1. WMoN2 (P63/mmc), no spin: DFT (r2SCAN) average volume per atom 10.1 Å³ per atom
2. nickel tantalum sulfide Ni2Ta9S6 (P-62m): DFT (r2SCAN) formation energy from the elements -0.84 eV atom⁻¹
3. lanthanum yttrium sulfide (Pnma): r2SCAN+rVV10 energy change ΔE on giving off solid S 2.70 eV atom⁻¹, relative mass loss Δm/m_0 for the first S removal step 2.5 %
4. palladium rhodium selenide Pd2RhSe6 (P-31m): DFT (r2SCAN) magnetic moment 0.00 μ_B/atom
5. Br2Mg5N2Te (I4/mmm): r2SCAN+rVV10 theoretical density 3.83 g/cm3, ΔE vs. competing phases 82 meV per atom, cohesion energy 3.53 eV atom⁻¹
6. zirconium rhodium antimonide Zr5RhSb3 (P63/mcm): DFT (r2SCAN) theoretical density 8.05 g/cm3, ΔE vs. competing phases 47 meV per atom, cohesion energy 5.44 eV atom⁻¹, DOS at E_F 0.87 per eV per atom
7. europium gold silicide EuAuSi (Imm2): DFT (r2SCAN) formation energy from the elements -0.76 eV atom⁻¹
8. cesium lithium cobalt fluoride Cs2LiCoF6 (P-3m1): hybrid DFT (HSE06) computed bandgap energy 5.42 eV
9. Au4FO8Rb5 (Pmmm): DFT (r2SCAN) computed direct band gap 1.76 eV
10. cobalt aluminate (Fd-3m), double counting: following, kelvin: 1200: PBEsol+DMFT at 1200 K, paramagnetic energy gap from paramagnetic DMFT 5.7 eV, maximum single-axis long-lived local moment of the paramagnetic phase from DMFT 2.9 Bohr magnetons, largest DMFT instantaneous on-site magnetic moment (z component) 2.89 Bohr magnetons; vs measured: CoAl2O4 (Fd-3m): band gap 3.9 eV (powder, nanostructure, diffuse reflectance)
11. Ag2GeNa2Se4 (Pban): the learned potential PET-MAD, at its own relaxed structure and not DFT's volume per atom (ML potential) 32.55 Å³ per atom, E_f (MLIP) -0.576 eV atom⁻¹, energy relative to competing phases (MLIP) 82 meV per atom
12. cesium rubidium molybdenum oxide CsRbMoO4 (Pnma): hybrid DFT (HSE06) computed direct band gap 6.27 eV, theoretical density 4.00 g/cm3
13. iron trihydride (Pm-3m): PBEsol+DMFT at 600 K with a fixed double counting, paramagnetic energy gap from paramagnetic DMFT 0.0 eV, DMFT quasiparticle mass enhancement m*/m_b 1.8, Sommerfeld coefficient γ per formula unit from DMFT 10.9 mJ/(mol K²), largest DMFT instantaneous on-site magnetic moment (z component) 1.80 Bohr magnetons, maximum single-axis long-lived local moment of the paramagnetic phase from DMFT 0.6 Bohr magnetons
14. sodium holmium fluoride (P4/nbm): r2SCAN+rVV10 theoretical density 5.75 g/cm3
15. cesium rubidium arsenide CsRb2As (Fm-3m): DFT (r2SCAN) formation energy from the elements -0.40 eV atom⁻¹
16. MgMoBe4 intermetallic (F-43m): DFT (r2SCAN) theoretical density 4.00 g/cm3, ΔE vs. competing phases 294 meV per atom, cohesion energy 3.65 eV atom⁻¹, DOS at E_F 0.57 per eV per atom